Sr4CoO5 (Cmcm, #63) by r²SCAN => E_f -2.59 eV/atom
RbFeTe2 (I4/mcm, #140) by GGA-PBE => largest site-resolved magnetic moment 3.16 μ_B, magnetisation μ0M 0.00 T, energy of the lowest non-ferromagnetic order relative to the ferromagnetic state -282.1 meV per magnetic atom
Cs2BeF4 (Fd-3m, #227) by GGA-PBE => cell volume per atom 20.3 Å³/atom
MnNi3Be4 (P4/mmm, #123) by r2SCAN+rVV10 => density ρ 6.13 g/cm^3, decomposition energy ΔEd (compound minus competing phases) 38 meV atom⁻¹, cohesive energy (E_coh) 4.57 eV/atom, total DOS at the Fermi energy 0.31 per eV per atom
CsCr5Se8 (C2/m, #12) by r²SCAN => theoretical minimum direct band gap 0.14 eV
SrMn3O4 (Pm-3m, #221) by r²SCAN => largest site-resolved magnetic moment 4.30 μ_B, magnetisation μ0M 0.00 T, energy of the lowest non-ferromagnetic order relative to the ferromagnetic state -55 meV per magnetic atom
Hg3AsS4Cl (P63mc, #186) by r2SCAN+rVV10 => theoretical Eg 1.66 eV [observed: band gap 2.41 eV (optical absorption)]
V2F7 (P21/c, #14) by r2SCAN+U+rVV10 => magnetization M 0.00 μB per atom
LiScNi6C2 (Fm-3m, #225) by GGA-PBE => magnetization M 0.07 μB per atom
NaH2SeI (Pmma, #51) by r2SCAN+rVV10 => cell volume per atom 24.6 Å³/atom
CsAgRe2O8 (P-3m1, #164) by HSE => magnetization M 0.00 μB per atom
NbO2Br (Ama2, #40) by r2SCAN+rVV10 => theoretical Eg 1.90 eV
InSnBr3 (R3c, #161) by DD-RSH-CAM with spin-orbit coupling => theoretical Eg 3.71 eV
Mn4Co8Sb3As (Pm-3m, #221) by r²SCAN => density ρ 9.07 g/cm^3, decomposition energy ΔEd (compound minus competing phases) 22 meV atom⁻¹, cohesive energy (E_coh) 3.99 eV/atom, total DOS at the Fermi energy 0.21 per eV per atom
LaIrP (I41md, #109) by r²SCAN => cell volume per atom 20.6 Å³/atom
Sr2SnTe3 (Imm2, #44) by HSE => theoretical minimum direct band gap 1.22 eV
HfCd (P4/mmm, #123) by r²SCAN => density ρ 11.62 g/cm^3, cohesive energy (E_coh) 3.71 eV/atom
TmCd3 (Cmcm), no spin by r²SCAN => E_f -0.30 eV/atom
Cs2NiO3 (Cmcm, #63) by r²SCAN => cell volume per atom 22.2 Å³/atom
NaOH (P4122) by GGA-PBE => shear modulus 10.7 GPa, Young's modulus of elasticity 28 GPa
AgInTe2 (Pma2, #28) by r2SCAN+rVV10 => cell volume per atom 33.6 Å³/atom [observed: AgInTe2 (I-42d): volume 33.02 Å³/atom (diffraction)]
Sc3Pd3BeSi2 (P-62m, #189) by r²SCAN => E_f -0.90 eV/atom
Li7Sn (R-3m, #166) by GGA-PBE => cell volume per atom 18.7 Å³/atom
Cs2PtAs2 (Cmcm, #63) by HSEsol => theoretical Eg 1.74 eV